DFT results

At the r²SCAN+rVV10 level, Mg$_2$LaAsS$_5$ (space group #2) shows a mean atomic volume of 21.7 Å³ per atom. At the r2SCAN meta-GGA level, TiZn$_2$Sr$_2$N$_4$ (space group #60) shows a mean atomic volume of 14.2 Å³ per atom. In experiments on TiS3 (P21/m), the volume is 18.12 Å³/atom (293 K, diffraction). At the r²SCAN+rVV10 level, titanium trisulfide (TiS$_3$) (space group #11) shows a mean atomic volume of 18.6 Å³ per atom. According to r2SCAN meta-GGA, BaCs$_2$I$_4$ (space group #5) has a mean atomic volume of 50.2 Å³ per atom.